DFT results

formula, space group, case, theory, result, lab value
ZrBr₄, Cmmm, -, r2SCAN+rVV10, computed least direct gap 1.55 eV, -
Li₂Au₂Sn, R3̄m, "wavelength: 633, thickness: 10", "PBEsol, for the best-conducting or the mean polarisation", energy of the lowest plasmon for the best-conducting or the mean polarisation 10.08 eV, -
Ca₃Zn₂Ga₂, Immm, "wavelength: 633, thickness: 10", "r2SCAN+rVV10, from the optical spectrum", plasma energy of the free electrons 4.19 eV, -
ZrPo₃Cl₆, P2, -, HSE06 with spin-orbit coupling, share of the conduction edge's spins on one axis in HSE06 99 %; spin splitting at the conduction edge in HSE06 227 meV; band gap with spin-orbit coupling in HSE06 1.02 eV; share of the valence edge's spins on one axis in HSE06 99 %; spin splitting at the valence edge in HSE06 373 meV; linear coefficient of the conduction edge's spin splitting in HSE06 1.45 eV Å, -
ThTc₃C, Pm3̄m, -, r2SCAN, volume 15.3 Å³ per atom, -
Sr₃Cu₂Sc₂O₅S₂, I4/mmm, -, r2SCAN, volume 15.3 Å³ per atom, volume = 15.42 Å³/atom (diffraction)
TlF, P4/nmm, -, r2SCAN+rVV10, "hole mass in the heaviest direction 2.36 mₑ; holes' distance to the next band at their edge 1.46 eV; electrons' least distance to the next band, among the states near their edge 0.43 eV; holes' least distance to the next band, among the states near their edge 1.02 eV; mean mass of the heavier carrier 2.05 mₑ; ratio of the heavier carrier's mean mass to the lighter one's 5.71", -
HgMoO₄, C2/c, -, HSE06, computed least direct gap 3.84 eV, -
LaCl₃, Pm3̄m, -, "r2SCAN, of the electrons alone, at long wavelengths", birefringence 0.000; refractive index 1.960, "LaCl3 (hexagonal, P63/m): refractive index = 1.9"
Li₂Ni₁₂P₇, P6̄, -, "r2SCAN, from the optical spectrum", plasma energy of the free electrons 2.76 eV, -
Na₂PdCl₆, R3̄, -, r2SCAN+rVV10, density 2.95 g/cm³; energy above competing phases 21 meV/atom; cohesive energy 2.92 eV/atom, -
ZrMnAs, P6̄2m, -, r2SCAN, density 7.32 g/cm³; energy above competing phases 26 meV/atom; cohesive energy 4.79 eV/atom; states at Fermi level 0.51 per eV per atom, -
antifluorite Rb₂O, Fm3̄m, -, HSE06 with spin-orbit coupling, excess of the least direct gap over the band gap by HSE06 with spin-orbit coupling 0.66 eV; narrowing of HSE06's band gap by spin-orbit coupling 0.01 eV, -
BaMg₂Ge₂O₇, Cmcm, -, r2SCAN, "mean linear thermal expansion at 300 K in the full quasi-harmonic approximation by r2SCAN 0.6 10⁻⁶/K; share of the positive part of the expansion at 300 K that modes with a negative Grüneisen parameter cancel, by r2SCAN 76 %; thermal expansion along the least expanding axis at 300 K by r2SCAN -22.7 10⁻⁶/K", -
Y₂Pt₃Ga, R3̄m, -, "phonons alone in PBEsol, at 300 K", mean free path of electrons at 300 K 7.1 nm, -
Rb3BaSbTe, P-6m2, -, r2SCAN+rVV10, formation energy -1.08 eV per atom, -